HSE06@PBE run on rhombohedral ZnSnO3 (zinc metastannate) (R3c, No. 161), +2% biaxial strain in the (0001) plane finished: calculated energy band gap = 2.51 eV [lab value: unstrained ZnSnO3 (R3c): band gap = 3.4 eV]
r2SCAN+D3(BJ) run on tetragonal Ca2 O6 Sb1 Ta1 (I4/m, No. 87), at 4 GPa finished: calculated energy band gap = 1.62 eV
PBE0@PBE run on orthorhombic ordered Sn0.75Ge0.25O2 (Immm, No. 71) finished: calculated energy band gap = 3.06 eV
HSE06@PBE run on rutile tin dioxide finished: calculated energy band gap = 2.34 eV [lab value: band gap = 3.6 eV (300 K, optical)]
rev-vdW-DF2 run on monoclinic Nb1 Si4 W1 (C2/m, No. 12), -1.5% uniaxial strain along [010] finished: calculated energy band gap = 0.00 eV
revTPSS run on marshite (copper iodide) finished: calculated energy band gap = 1.35 eV [lab value: band gap = 2.95 eV (sphalerite, 298 K, direct)]
PBE+D3(BJ) run on orthorhombic Bi1 I2 Sb1 Se2 (Pmn2_1, No. 31), -0.75% biaxial strain in the (010) plane finished: calculated energy band gap = 1.34 eV
LDA run on Na3SbSeS3 (R3m), -2.25% biaxial strain in the (0001) plane, other dimensions held finished: calculated energy band gap = 1.52 eV